Crystal  Space group  System  Theory  Remark  Result  experiment
SiSn  Cm  -  revTPSS  doubtful  DOS within ~0.4 eV of EF 0.432 states/eV per atom  -
1T-MoTe2  -  -  optB88-vdW  -  DOS within ~0.2 eV of EF 0.387 states/eV per atom  -
rock salt LiH  -  -  RPBE  -  calculated energy band gap 3.17 eV  -
rutile SnO2  P4_2/mnm  biaxially strained by +2% in the (001) plane  MACE-MPA-0 (machine-learned potential)  -  volume 12.9 A^3/atom  unstrained SnO2 (P42/mnm): volume = 11.92 Å³/atom (diffraction)
Si3H  -  sheet, -1% biaxial strain in its plane  LDA  -  min. optical phonon freq. at Γ (imag. as negative) 67.37 1/cm  -
NbAs2 (niobium arsenide)  C2/m  shear strain of +1.5% between the [010] and [100] directions  LDA  -  calculated energy band gap 0.00 eV  unstrained NbAs2 (C2/m): band gap = 0 eV (a metal, no gap)
ZrPCl  P3m1  -  LDA  -  G_VRH 23.48 GPa; Hill-averaged Young's modulus 57.88 GPa; C11 117.0 GPa; C12 24.65 GPa; C13 10.10 GPa  -
intermetallic MnFePtNi  Pmmm  -  TPSS  not the ground state; doubtful: it includes the strain energy of another functional's geometry  formation energy from the elements -0.12 eV/atom  -
AlBN2  P-6m2  under 2 GPa  LDA (VWN)  doubtful  hole eff. mass (directional harmonic avg.) 1.850 mₑ  -
Ga8P5As2Sb  R3m  -  PET-OMAD-S (machine-learned potential)  -  volume 21.7 A^3/atom  -
V3Nb2C5 (vanadium niobium carbide)  I4/mmm  -  PBE  -  DOS within ~0.2 eV of EF 0.546 states/eV per atom  -
intermetallic Au3CuSn4  Pmma  -  PBEsol  -  volume 21.5 A^3/atom  -
Ag3Cu3SnSb (silver copper tin antimonide)  Pmm2  -  PBEsol  -  DOS within ~0.2 eV of EF 0.218 states/eV per atom  -
Cr5B4C2  Cmmm  -  PBE  -  formation energy from the elements -0.09 eV/atom  -
intermetallic Mg3Sc  Pm-3m  -  PBE+U  -  DOS within ~0.2 eV of EF 0.919 states/eV per atom; mean Fermi speed 4.325 10⁵ m/s; G_VRH 16.70 GPa; Hill-averaged Young's modulus 44.34 GPa; C11 46.75 GPa; C12 40.89 GPa  -
intermetallic CoPt3Al6  P3m1  biaxially strained by +1.6% in the (0001) plane  EAM (force field)  -  strain energy per atom 3.371 meV atom⁻¹; average in-plane normal stress (+ tensile, − compressive) 2.038 GPa  -
WMo2VS8 (tungsten molybdenum vanadium sulfide)  Imm2  shear strain of +0.75% between the [001] and [010] directions  r2SCAN+D3(BJ)  -  DOS within ~0.4 eV of EF 0.216 states/eV per atom; strain energy per atom 0.047 meV atom⁻¹; τ_shear 0.114 GPa  -
Ba2ZrTiO6  P4/mmm  -  PBE  -  volume 14.1 A^3/atom  -
BiI  P63/mmc  -  PBE+D3(BJ)  -  mean Fermi speed 4.518 10⁵ m/s; E − E(C2/m) 767.7 meV atom⁻¹  -
L12 Ag3Mg  -  +1.5% biaxial (001) strain at constant perpendicular cell length  PBEsol  -  DOS within ~0.2 eV of EF 0.289 states/eV per atom; mean Fermi speed 12.51 10⁵ m/s; strain energy per atom 4.836 meV atom⁻¹; average in-plane normal stress (+ tensile, − compressive) 2.907 GPa  -
TaSiC2  P6_3mc  ordered P3m1 structure with 50% unlike-atom pairs  PBE  -  DOS within ~0.4 eV of EF 0.343 states/eV per atom; energy measured from that of the P3m1 ordering with an unlike-pair fraction of 25% 89.00 meV atom⁻¹  -
MgCrO2 (magnesium chromium oxide)  R-3m  -  HSE03  not the ground state  largest atomic spin magnetic moment 1.687 μB  -
Ga2B2N3P  Pmm2  -  PBE+D3(BJ)  -  lattice constant a 2.657 Å; lattice constant b 2.881 Å; unit-cell edge length c 11.54 Å; mass density 4.400 g/cm³; average distance from each atom to its closest neighbor 1.747 Å; shortest bond length from Ga to its first coordination sphere 1.853 Å  -
Sc3Ga2AlN6 (scandium gallium aluminum nitride)  Cm  -  SevenNet-l3i5+D3(BJ) (machine-learned potential)  -  volume 10.3 A^3/atom  -